At the DFT-LDA level, PbPdHf (F4̄3m) shows a B0 of 137 GPa. At the SevenNet-l3i5 (machine-learned potential) level, RhCs₂F₆ (P3̄m1) shows a B0 of 16 GPa. At the PET-MAD-S 1.6 (machine-learned potential) level, Au₄CaP₂ (R3̄m) shows a B0 of 83 GPa. According to DFT-LDA, fluorite-type lanthanum dihydride has a B0 of 70 GPa. In experiments on it, the bulk modulus is 66.7 GPa (at room temperature, by high-pressure x-ray diffraction). According to MACE-MPA-0 (machine-learned potential), Cr2TaZrC4 (P2/m) (on the lattice of Cr2TaNbC4) has a B0 of 320 GPa. At the SevenNet-0 (machine-learned potential) level, CuZn₅SiO₈ (Immm) shows a B0 of 148 GPa. According to PET-OMat-S (machine-learned potential), MgNi₆Mn (P6̄m2) has a B0 of 146 GPa. According to SevenNet-l3i5 (machine-learned potential), Mg₃Au₄Cr (I4/mmm) (remark: not the ground state; doubtful: it relaxed to a cell whose proportions differ from the given one's by over 8%) has a B0 of 83 GPa. At the DFT (PBEsol) level, K2SiH6 (Fm-3m) shows a B0 of 22 GPa. At the optB88-vdW level, CaHOBr (P6₃mc) shows a B0 of 44 GPa. At the EAM (force field) level, PtCo (Pmma) (under an applied pressure of 20 GPa) shows a B0 of 306 GPa. According to rigid-ion Morse (force field), Sc₄CaBaO₈ (F4̄3m) has a B0 of 130 GPa. According to PET-MAD-S 1.6 (machine-learned potential), Ti₂S (P6₃/mmc) (using the Ti₂Se cell parameters) has a B0 of 103 GPa. At the PET-OMAD-S (machine-learned potential) level, B₂Al₃N₄P (I4̄m2) shows a B0 of 199 GPa. At the hybrid DFT (HSE06) level, LaLiIn5 (P4/mmm) shows a B0 of 46 GPa. At the PET-OMat-S (machine-learned potential) level, Au4Ni (I4/mmm) shows a B0 of 144 GPa.